First-principles data

With HSE06, we obtain for Ca4N2ClI (R-3m) (-2.4% biaxial strain in the (11-20) plane) a theoretical lowest direct bandgap of 3.446 eV, an energy relative to the unstrained structure of 9.865 meV atom⁻¹ and an average of the two in-plane principal stresses (tension taken as positive) of -3.275 GPa.
Calculations on Na₂S (sodium sulphide) (Pnma, orthorhombic) with PBEsol yield an E_form of -1.0 eV atom⁻¹. As measured, Na2S (Fm-3m) has a formation enthalpy of -365 kJ/mol, or -1.26 eV/atom (298 K, thermochemical tables).
With HSE06, we obtain for FePdCu2 (P4mm) a theoretical electronic band gap of 0.0 eV.
Calculations on famatinite-type Cu₃AsSe₄ (ε_[001] = -0.8%, uniaxial) with HSE06 (remark: doubtful) yield a theoretical electronic band gap of 0.4 eV. Experimentally, unstrained Cu3AsSe4 (I-42m) has a band gap of 0.88 eV (298 K).
Calculations on MgGa2Se3Te (P1) with PBEsol yield a bulk modulus K of 34 GPa.
Calculations on Pd₂CuAs (Fm3̄m, cubic) with r²SCAN-L yield a V/N of 15 A^3/atom.
Calculations on zinc-blende GaN (F-43m) (+1.2% biaxial strain in the (110) plane) with PBEsol (remark: without LO-TO splitting) yield a highest Γ-point phonon frequency of 525 1/cm. Experimentally, unstrained GaN (F-43m) has a highest zone-centre phonon of 552 cm⁻¹.
Calculations on CsCuS (Cmcm, orthorhombic) (+2.4% [010] uniaxial strain, lateral dimensions fixed) with HSE06 yield a theoretical electronic band gap of 2.7 eV.
Calculations on SrHgSi (P6₃/mmc, hexagonal) with PBEsol yield a C44 of 30.36 GPa, a Hill-averaged Poisson ratio of 0.234, an aggregate compressional wave velocity V_P of 3.753 km s⁻¹, a transverse acoustic velocity v_T in polycrystalline form of 2.210 km s⁻¹ and a Debye temperature Θ_D from the average sound velocity of 248.1 K.
Calculations on CdPbPAs (R3m, rhombohedral) with r²SCAN+SOC yield an electronic density of states near the Fermi level (within about 0.2 eV) of 0.120 states/eV per atom.
With optB88-vdW, we obtain for ordered Sc₀.₅Al₀.₅N (R3̄m, rhombohedral) (-2.4% [112̄0] uniaxial strain, lateral dimensions fixed) a theoretical lowest direct bandgap of 2.554 eV.
With PET-OMAD-S (machine-learned potential), we obtain for CuAl₃ (Pm3̄m, cubic) an E_form of 0.0 eV atom⁻¹.